211 MAX phase AlTa2C was studied in r²SCAN, where its lattice constant a equals 3.075 Å, its c lattice constant equals 13.93 Å, its crystal density equals 11.67 g/cm3, its nearest-neighbor distance averaged over all atoms equals 2.344 Å, its minimum distance from C to its nearest neighbors equals 2.177 Å and its longest C–neighbour distance in the first coordination sphere equals 2.177 Å. In experiments on AlTa2C (P63/mmc), a = 3.07, c = 13.8 Å (MAX phase) and the density is 11.46 g/cm³.
SnAlCa6O2 (#225) (biaxial ε∥ = +1.5%, (001) plane) was studied in r²SCAN, where its DOS near EF (about ±0.2 eV) equals 0.503 states/eV per atom, its total energy per atom referenced to zero strain equals 2.157 meV/atom and its ⟨σ∥⟩ (tension positive) equals 1.067 GPa.
LaNiRuSi2 (P4/nmm) was studied in r²SCAN-L (remark: doubtful: it includes the strain energy of another functional's geometry), where its ΔHf equals -0.78 eV/atom.
Within HSE, In2AlPdRh2Zr3 (#38) (biaxial ε∥ = +2%, (001) plane) is found to have a computed band gap Eg of 0.00 eV.
Within vdW-DF2, SnCoRhBaSi (#44) is found to have a ΔHf of -0.47 eV/atom.
Within PET-OMAD-S+D3(BJ) (machine-learned potential), GaIn5Sb6 (#156) is found to have a volume of 32.4 Å^3/atom.
PdFeTi2Sb2 (#122) (pressurized to 5 GPa) was studied in r²SCAN, where its volume equals 17.6 Å^3/atom.
Within HSE, Ga2Al4FeSc2 (#139) is found to have a volume of 17.1 Å^3/atom.
MgAg2ZrSe4 (I-4) (+2.4% biaxial strain in the (001) plane) was studied in CHGNet 0.3.0+D3(BJ) (machine-learned potential), where its total energy per atom referenced to zero strain equals 0.829 meV/atom and its ⟨σ∥⟩ (tension positive) equals 0.210 GPa.
IrTa2Ge2 (#127) was studied in MS0, where its DOS near EF (about ±0.2 eV) equals 0.786 states/eV per atom.
SnZrHfSe6 (#156) (pressurized to 0.5 GPa) was studied in GGA-PBEsol, where its volume equals 24.2 Å^3/atom.
Within GGA-PBEsol, Al5CoRh4 (#123) is found to have a total magnetic moment per atom of 0.03 μB/atom.
C10H6O6 (#15) (pressurized to 1.5 GPa) was studied in DD-PBE0, where its computed band gap Eg equals 4.56 eV.
Within r²SCAN, Rb2AgRuF6 (Fm-3m) (on the lattice of Rb2KRuF6) is found to have a total magnetic moment per atom of 0.10 μB/atom.
Ga2ZnSiO6 (#187) (pressurized to 8 GPa) was studied in r²SCAN+D3(BJ), where its volume equals 9.8 Å^3/atom.
Pb3Si3N8 (P-6) (+0.8% biaxial strain in the (0001) plane) was studied in GW (G₀W₀@r²SCAN), where its computed minimum direct energy gap equals 1.033 eV.
Pd9V7 (#139) was studied in HISS, where its volume equals 14.0 Å^3/atom.
Ag2BaAs2 (#139) (uniaxial strain ε = -0.8% along [001]) was studied in GGA-PBEsol, where its reflectivity at 589 nm equals 39.27 %, its 589 nm refractive index equals 2.768, its 589 nm extinction coefficient equals 2.008, its 193 nm refractive index equals 1.376 and its 193 nm extinction coefficient equals 1.865.
Within GGA-PBEsol, HgAu4Hf (#12) is found to have a bulk modulus B of 138 GPa.
CrPTe3 (#12) (biaxial ε∥ = -1%, (001) plane) was studied in rev-vdW-DF2, where its volume equals 26.7 Å^3/atom.
Within DFT-LDA, Ti2HfN3 (#12) (biaxial ε∥ = -1%, (010) plane) is found to have a volume of 9.8 Å^3/atom.
Within HSE, Ni2KTe2 (#139) (remark: doubtful: it relaxed to a cell whose proportions differ from the given one's by over 8%) is found to have a computed band gap Eg of 0.00 eV.
Within HSE, CrTi2N3 (#139) (biaxial ε∥ = -2.25%, (001) plane) is found to have a total magnetic moment per atom of 0.28 μB/atom.
Li2MgSiTe4 (#121) was studied in vdW-DF-cx, where its volume equals 30.8 Å^3/atom.
Within r²SCAN, NbTaInC (P-3m1) is found to have a volume of 15.7 Å^3/atom.
Within DFT-LDA, ordered InSe0.5S0.5 (#187) is found to have a hole effective mass (harmonic mean over directions) of 0.147 m_e.
Within GGA-PBEsol, Zn4SeSTe2 (#82) is found to have a hole effective mass (harmonic mean over directions) of 0.251 m_e.
Within GGA-PBEsol, SnSc3P2 (#194) is found to have a DOS near EF (about ±0.4 eV) of 0.268 states/eV per atom, an isotropic shear modulus μ (Hill approximation) of 55.66 GPa, an isotropic Young's modulus in the Voigt–Reuss–Hill (VRH) scheme of 137.6 GPa, a stiffness matrix element C11 of 148.0 GPa, a stiffness matrix element C12 of 51.06 GPa and a stiffness matrix element C13 of 57.13 GPa.
Mg4Pt2GaPb (P-6m2) was studied in r²SCAN, where its ΔHf equals -0.54 eV/atom.
PtFeSe (#164) was studied in rSCAN, where its reflectivity at 589 nm equals 42.01 %, its 589 nm refractive index equals 2.585, its 589 nm extinction coefficient equals 2.231, its 193 nm refractive index equals 1.750 and its 193 nm extinction coefficient equals 1.773.
Within GGA-PBEsol, chalcopyrite silver thiogallate (biaxial ε∥ = +1.6%, (100) plane) is found to have a volume of 21.1 Å^3/atom. As measured, unstrained AgGaS2 (I-42d) has a volume of 21.15 Å³/atom (diffraction).
Within BEEF-vdW, AlAgSeSO8 (#12) (C2/m site ordering, fraction of unlike pairs = 100%) (remark: doubtful: it includes the strain energy of another functional's geometry) is found to have a ΔHf of -1.31 eV/atom.